Computed values

Compound; Space group; System; observed; Theory; Remark; Result
BeMg3Hg3Te7; R3m, no. 160; -; -; SevenNet-0 (machine-learned potential); -; K0 35 GPa
Al3P2As; I-4m2, no. 119; using the Ga3P2As cell parameters; -; DFT-LDA; -; "isotropic shear modulus μ (Hill approximation) 44.77 GPa; polycrystalline Young's modulus (Hill) 115.8 GPa; second-order elastic constant C11 163.1 GPa; second-order elastic constant C12 44.05 GPa; second-order elastic constant C13 73.57 GPa"
KSrCO3F; P-6m2, no. 187; -; volume = 16.07 Å³/atom (293 K, diffraction); CHGNet 0.3.0 (machine-learned potential); -; atomic volume 16.6 Å3/atom
NaAgHgTe2; P-4m2; -; -; AM05; doubtful; "isotropic shear modulus μ (Hill approximation) 10.38 GPa; polycrystalline Young's modulus (Hill) 28.58 GPa; second-order elastic constant C11 54.63 GPa; second-order elastic constant C12 28.76 GPa; second-order elastic constant C13 32.12 GPa; second-order elastic constant C33 51.65 GPa"
CaCd2P2; P-3m1; -; band gap = 1.58 eV (powder, photoluminescence); RPBE; -; calculated Eg (direct) 1.056 eV
paraelectric LN; -; -0.5% (11-20) biaxial strain; "unstrained LiNbO3 (R-3c): a = 5.138, c = 13.499 Å (diffraction); unstrained LiNbO3 (trigonal, R3c): density = 4.64 g/cm³ (X-ray density)"; DFT (PBEsol); -; "lattice parameter a 5.168 Å; cell length c 13.57 Å; mass per unit volume 4.674 g/cm3; avg. NN distance rNN 1.965 Å; distance from niobium to the closest atom in its first coordination shell 1.974 Å; distance from Nb to its farthest first-shell neighbor 1.979 Å"
H4ScNF4; I4/mcm, no. 140; -; -; r²SCAN+D3(BJ); doubtful; mh* (harmonic average over directions) 1.635 m_e
Sc3GaC; Pm-3m, no. 221; -; -; SCAN; -; atomic volume 17.9 Å3/atom
Na2Li2Se3S; P3m1, no. 156; -; -; DFT (PBEsol); doubtful: it includes the strain energy of another functional's geometry; formation energy per atom -0.80 eV atom⁻¹
BaCaRu2O6; Amm2; -; -; SevenNet-0 (machine-learned potential); -; wavenumber of the lowest-lying optical phonon at the Brillouin zone centre (negative if imaginary) -66.75 cm-1
AuIn3; C2/m, no. 12; -; -; DFT (PBEsol); -; closest interatomic contact involving gold 2.795 Å
Mg3CdO4; Pm-3m, no. 221; +2% (110) biaxial strain; -; DFT (PBEsol); -; static dielectric constant ε0 22.4
CsCl-type RuHf; -; -; volume = 16.77 Å³/atom (diffraction); PET-MAD-S 1.6 (machine-learned potential); -; atomic volume 17.0 Å3/atom
NbMoN2; P-3m1, no. 164; -2% (0001) biaxial strain; -; DFT (r2SCAN); -; atomic volume 10.1 Å3/atom
SnSi4Ge5; I-4m2, no. 119; -; -; DFT (r2SCAN); -; mh* (harmonic average over directions) 0.140 m_e
K2LiVS4; Fddd, no. 70; -1% (001) biaxial strain; -; DFT (PBEsol); -; "distance from V to its farthest first-shell neighbor 2.147 Å; perpendicular strain ε⊥ along the (001) normal 0.693 %"